Computed values

Compound, Symmetry, Case, Functional, Remark, Result, experimental value
La2MgO6Si, "C2/m, No. 12", -, DD-RSH-CAM, -, calculated electronic band gap 6.34 eV, -
InNbTi2, "P4/mmm, No. 123", -, PBEsol, -, D(E) averaged from about 0.2 eV below to about 0.2 eV above EF 0.987 states/eV per atom; Fermi velocity averaged over the Fermi surface 3.241 10⁵ m/s; G_VRH 54.75 GPa; E_VRH 142.7 GPa; stiffness matrix element C11 177.1 GPa; stiffness matrix element C12 106.8 GPa, -
CoNiSc2Zn2Zr2, "I4mm, No. 107", -, PBEsol, -, softest optical mode frequency at q = 0 (negative if unstable) 75.95 cm⁻¹, -
AgScY2, "P4mm, No. 99", -, r2SCAN, -, ρλ perpendicular to the c-axis 10.87 10⁻¹⁶ Ω m²; ρ0 × λ (∥ c) 28.50 10⁻¹⁶ Ω m², -
Ta2CoAl3, R-3m, -0.5% uniaxial strain along [11-20], r2SCAN, -, D(E) averaged from about 0.2 eV below to about 0.2 eV above EF 0.743 states/eV per atom; energy relative to the unstrained structure 0.331 meV per atom; σ_uniaxial (tensile > 0) -1.487 GPa, -
Au2Hf, "P6/mmm, No. 191", -, HSE06, -, calculated electronic band gap 0.00 eV, -
Bi3Nb4O16Sb, "P1, No. 1", -, r2SCAN, -, average volume per atom 13.8 Å^3/atom, -
ordered In0.75Al0.25N, "P-43m, No. 215", +2% biaxial strain in the (001) plane, r2SCAN, -, average volume per atom 14.3 Å^3/atom, -
Al3CuY2, "P3m1, No. 156", -, MACE-MPA-0 (machine-learned potential), -, bulk modulus K 69 GPa, -
CdHg3S5Sn, "R3m, No. 160", -, DD-PBE0, -, calculated smallest direct gap 0.851 eV, -
CdMg6O7, "I4/mmm, No. 139", -, PBEsol, -, stiffness matrix element C13 95.87 GPa; stiffness matrix element C33 261.2 GPa; stiffness matrix element C44 108.4 GPa; Hill-averaged Poisson ratio 0.236; aggregate compressional wave velocity VP 8.120 km/s; isotropic aggregate VS 4.774 km/s, -
Ba2LaO6Ta, "R-3, No. 148", -1.2% biaxial strain in the (10-10) plane, r2SCAN, -, energy relative to the unstrained structure 2.028 meV per atom; half-trace of the in-plane stress tensor (compression negative) -1.957 GPa, -
Br3ClV, "Pmn21, No. 31", at 1 GPa, r2SCAN+rVV10, -, total magnetic moment per atom 0.20 μB/atom, -
CaIn4Zn2, I4/mmm, -, MACE-MPA-0 (machine-learned potential), -, softest optical mode frequency at q = 0 (negative if unstable) -31.03 cm⁻¹, -
HfTaIn4, P4/mmm, -, BLYP, -, calculated electronic band gap 0.00 eV, -
CsMgAgTe2, I-4m2, -, LDA, -, directional harmonic mean hole mass ⟨1/mh*⟩⁻¹ 0.408 m0, -
Pb2SSe2Sn, "P-3m1, No. 164", -, r2SCAN, doubtful: the gap is so narrow that the bands may be inverted, average electron effective mass 0.13 m0, -
wurtzite ZnO, P63mc, "+2% uniaxial strain along [11-20], other dimensions held", r2SCAN, -, mean nearest-neighbor separation 1.984 Å; shortest bond length from Zn to its first coordination sphere 1.984 Å; longest Zn bond length in the first coordination shell 1.991 Å, -
HfPtS8Sn2, "C2/m, No. 12", "+3% biaxial strain in the (100) plane, other dimensions held", PET-OMAD-S (machine-learned potential), -, energy relative to the unstrained structure 9.957 meV per atom; half-trace of the in-plane stress tensor (compression negative) 2.249 GPa, -
chalcopyrite silver gallium sulfide, -, -1.5% uniaxial strain along [001], WC, without LO-TO splitting, ω_max(Γ) 358 cm⁻¹, unstrained AgGaS2 (I-42d): highest zone-centre phonon 368 cm⁻¹ (a transverse E mode)
NbTi, "Cmmm, No. 65", -, HSE12, -, calculated electronic band gap 0.00 eV, -
AgAl2CuSe4, "I-42m, No. 121", -, PET-OMat-S+D3(BJ) (machine-learned potential), -, G_VRH 20.49 GPa; E_VRH 55.77 GPa; stiffness matrix element C11 82.74 GPa; stiffness matrix element C12 60.31 GPa; stiffness matrix element C13 56.91 GPa; stiffness matrix element C33 88.32 GPa, -
HfInZr, "I4mm, No. 107", -, r2SCAN, -, phonon-induced electrical resistivity parallel to the basal plane at 300 K 38.54 μΩ cm; phonon resistivity ρph parallel to c at T = 300 K 64.97 μΩ cm; λe-ph 0.762; electron mean free path at 300 K 2.798 nm, -
V3Zn, "Cmmm, No. 65", -, SevenNet-l3i5 (machine-learned potential), -, bulk modulus K 121 GPa, -